Computed values

Compound  Symmetry  Case  experimental value  Functional  Remark  Result
Ti₂N₂O  Cmc2₁, no. 36  -  -  DFT-PBEsol  without LO-TO splitting  top zone-centre optical mode 870 cm-1
W₂GeSi₃  Amm2, no. 38  biaxially strained by -0.8% in the (001) plane  -  DFT-PBEsol  -  longest W–X distance (X = first-shell neighbor) 2.709 Å; ε⊥ (normal to the (001) plane) 0.345 %
NiAs-type platinum monobismuthide  -  -  Debye temperature = 158 K (from the low-temperature heat capacity, on a single crystal)  optB88-vdW  -  elastic stiffness constant C33 181.5 GPa; elastic stiffness constant C44 29.65 GPa; νH 0.370; longitudinal wave speed cL in a polycrystal 3.154 km s⁻¹; S-wave velocity of the polycrystalline material 1.435 km s⁻¹; ΘD (elastic) 165.8 K
willemite-II silicon nitride  -  -  -  vdW-DF  -  E − E(P63/m) 88.03 meV atom⁻¹
AlGaHf₄C₂  P-6m2, no. 187  -  -  SevenNet-0 (machine-learned potential)  -  heat of formation -0.75 eV/atom
HfSSe  P21/m  -0.8% uniaxial strain along [001]  -  PBE+D3(BJ)  -  unit-cell parameter a 5.980 Å; cell parameter along the b axis 3.666 Å; lattice constant c 6.273 Å; volumetric mass density 6.994 g/cm^3; average nearest-neighbour interatomic distance 2.570 Å; minimum first-shell distance around Hf 2.529 Å
Ti3Nb2Ru5  P2/m  +1.6% uniaxial strain along [100]  -  DFT (LDA)  -  calculated band gap 0.00 eV
Bi₂Sn₆AuPd  P2, no. 3  biaxially strained by +2.4% in the (100) plane  -  DFT-PBEsol  doubtful  density of states N(E) averaged over approximately EF ± 0.2 eV 0.390 states/eV per atom
NiIrTi₂Si₄  Pm, no. 6  -  -  DFT-PBE  -  density of states N(E) averaged over approximately EF ± 0.2 eV 0.468 states/eV per atom
Cu5NiSn2  Amm2  at 7.5 GPa  -  DFT-PBEsol  -  average volume per atom 12.9 Å³ per atom
RuAg  Pmmn, no. 59  -  -  PW91  -  density of states N(E) averaged over approximately EF ± 0.4 eV 0.987 states/eV per atom
AuSbS₂  P3m1, no. 156  -  -  PET-MAD-S 1.6 (machine-learned potential)  -  average volume per atom 26.2 Å³ per atom
LuLaMgO₄  I4mm, no. 107  at 12 gigapascals  -  DFT-PBEsol  -  electron effective mass m* 0.51 m0
PbCdTe2  R-3m  -  -  revPBE  -  average volume per atom 33.1 Å³ per atom
ReO3-type tungsten trioxide  -  under uniaxial strain of +1.6% in the [001] direction  unstrained WO3 (P21/c): volume = 13.24 Å³/atom (diffraction)  DFT-PBEsol  -  average volume per atom 14.0 Å³ per atom
B2 AuMg  Pm-3m, no. 221  under biaxial strain of +3% in the (111) plane, other dimensions fixed  -  EAM (force field)  -  lowest optical phonon frequency at Γ (imaginary shown as negative) 214.7 cm-1